DFT results

When SnSe2 (P-3m1) is measured, the smallest direct gap is 1.62 eV (optical measurement). According to PBE+D3(BJ), 4H-tin diselenide has a theoretical minimum direct energy gap of 0.529 eV.
According to DFT-PBEsol, the (100) surface of LaFeSi (space group P4/nmm) (10.1 Å film) (remark: doubtful) has a nearest-neighbor distance averaged over all atoms of 2.445 Å, a slab thickness between the outermost nuclei of 8.637 Å and a shortest interatomic distance of 2.254 Å.
At the DFT-PBEsol level, a (111) film of PtFe3 (about 8 Å thick, with Pd for the outermost Pt) shows a DOS near EF (about ±0.2 eV) of 1.172 states/eV per atom and a maximum local spin moment of 2.803 Bohr magnetons.
At the DFT (LDA) level, monoclinic LaYTa2O8 (space group P2, no. 3) shows an E_f of -3.61 eV per atom.